According to HSE06 hybrid DFT, monoclinic yttrium(III) oxide (C2/m, #12) has a mean atomic volume of 13 Å³/atom. In the lab, Y2O3 (Ia-3) shows a volume of 14.91 Å³/atom (diffraction).
According to r2SCAN meta-GGA, tetragonal Mg2Rh4SnGe (P4/mmm, #123) has an a-axis lattice constant of 4.338 Å and a length of lattice vector c of 6.246 Å.